KCuC2 [P4/mmm] by r²SCAN => formation energy 0.17 eV/atom
B5PAsSb3 [Imm2], at 1 GPa by OFR2 => volume 15.7 Å³/atom
BaReF6 [R-3] by r²SCAN => lowest optical phonon at the zone centre (negative if imaginary) 20.93 cm⁻¹
Li2GaO2F [P-3m1] by PET-OMAD-S (machine-learned potential) => elastic constant C44 44.84 GPa, Poisson's ratio (Hill average) 0.245, longitudinal speed of sound in a polycrystal 6.736 km/s, transverse speed of sound in a polycrystal 3.915 km/s, elastic Debye temperature 629.9 K
Nb$_4$Ti$_2$N$_3$ [Cm] by mBEEF => formation energy -1.12 eV/atom
SnIn [Pm-3m] by vdW-DF3-opt2 (remark: without LO-TO splitting) => highest zone-center phonon frequency 85 cm-1
B1 TiC by GGA-PBEsol => volume 9.9 Å³/atom; vs experimental value: volume 10.13 Å³/atom (diffraction)
BaS [P63/mmc] by GGA-PBEsol => bulk modulus 45 GPa; vs experimental value: BaS (Fm-3m): bulk modulus 55.6 GPa
InAl$_4$NPAs$_3$ [Cm], on the lattice of Al4GaNPAs3 by LC-ωPBE => calculated smallest direct gap 6.320 eV
Ni$_2$PdRhGe$_2$ [P4mm] by GGA-PBEsol => lowest optical phonon at the zone centre (negative if imaginary) 107.6 cm⁻¹, resistivity from phonons at 300 K (in the basal plane) 20.67 μΩ cm, resistivity from phonons at 300 K (along c) 20.46 μΩ cm, electron-phonon coupling constant λ 0.214, electrons' mean free path at 300 K 8.365 nm
LiRbSO$_4$ [F-43m] by SevenNet-0 (machine-learned potential) (remark: without LO-TO splitting) => highest zone-center phonon frequency 1070 cm-1
RhPt2Zn [Cmmm], -3% biaxial strain in the (001) plane by r²SCAN => lowest optical phonon at the zone centre (negative if imaginary) 73.23 cm⁻¹
CaSr$_3$Se$_8$ [P2], +0.8% uniaxial strain along [001] by HSE => volume 28.6 Å³/atom
Ti2CuAl8 [P4/mmm] by GGA-PBEsol => bulk modulus 109 GPa
Mo$_3$Nb$_2$Ti [Cmm2] by TPSS => density of states within about 0.2 eV of the Fermi level 1.015 states/eV per atom
rhombohedral Sb [R-3m], +3.38% shear strain between [1-100] and [0001] by HSE => lowest optical phonon at the zone centre (negative if imaginary) 125.8 cm⁻¹